DFT results

Ag₂HgGeS₃Se (Cm, no. 8)
functional: r²SCAN
computed direct gap E_g,dir: 0.427 eV

LaNiAl (P6̄2m, no. 189)
functional: r²SCAN
e-ph resistivity at 300 K (I ∥ ab): 130.4 uOhm cm
phonon-limited resistivity along the c axis at 300 K: 70.71 uOhm cm
electron-phonon coupling constant λ: 0.692
average distance an electron travels between collisions at 300 K: 2.243 nm

stannite CuZn₂InS₄, uniaxially strained by +0.8% along [110]
functional: HSE06
remark: without LO-TO splitting
top zone-centre optical mode: 334 cm^-1

CsNaTe (P4/nmm, no. 129)
functional: HSE06
volume: 40.7 Å³/atom

In₃Al₂PAs₄ (R3m, no. 160)
functional: PET-MAD-S 1.6 (machine-learned potential)
K_0: 63 GPa

HgZn₂SeTe₂ (Imm2, no. 44)
functional: HISS
m_e*: 0.10 m_e

CaMg₂Sb₂ (P3̄m1, no. 164), +1% equibiaxial strain in (0001)
functional: LDA
strain energy: 1.403 meV atom⁻¹
⟨σ_∥⟩ (tension positive): 1.016 GPa

BiIn₂SbTe₆ (Cm, no. 8), shear strain of +4.5% between the [100] and [010] directions
functional: rVV10
remark: without LO-TO splitting
top zone-centre optical mode: 148 cm^-1

Zn₃S₂Te (P3m1, no. 156), -0.5% equibiaxial strain in (0001)
functional: r²SCAN
unit cell dimension a: 3.965 angstrom
unit-cell parameter c: 9.800 angstrom
calculated density: 4.826 g/cm^3
average nearest-neighbor distance: 2.374 angstrom
shortest bond length from Zn to its first coordination sphere: 2.312 angstrom
maximum first-shell bond length around zinc: 2.634 angstrom

SnGe₂ (P3̄m1, no. 164), +1% biaxial strain in (0001), no Poisson relaxation
functional: HSE12
mean density of states in a window of roughly ±0.2 eV centred on E_F: 0.024 states/eV per atom
strain energy: 2.543 meV atom⁻¹
⟨σ_∥⟩ (tension positive): 1.476 GPa

MgZnPb₂Br₈ (C2/m, no. 12), uniaxially strained by -4.5% along [010], zero transverse strain
functional: B1WC
computed energy band gap: 3.28 eV

zinc oxide (I4/m, no. 87)
functional: HISS
computed energy band gap: 3.67 eV
lab value: ZnO (wurtzite, P63mc): band gap 3.37 eV

Cs₂MoO₂S₂ (C2/c, no. 15)
functional: LAK
remark: doubtful: it includes the strain energy of another functional's geometry
formation energy per atom: -1.84 eV atom⁻¹

lanthanum orthoantimonate (Cmmm, no. 65)
functional: PET-OMAD-S (machine-learned potential)
remark: without LO-TO splitting
top zone-centre optical mode: 695 cm^-1

Sr2ZnN2 (C2/m)
functional: PET-OMat-S (machine-learned potential)
volume: 19.5 Å³/atom
lab value: Sr2ZnN2 (I4/mmm): volume 19.24 Å³/atom (diffraction)

SrZn₃Ag₂ (P6/mmm, no. 191), in the SrAu₃Ag₂ lattice
functional: r²SCAN
electron-phonon resistivity at 300 K: 19.4 uOhm cm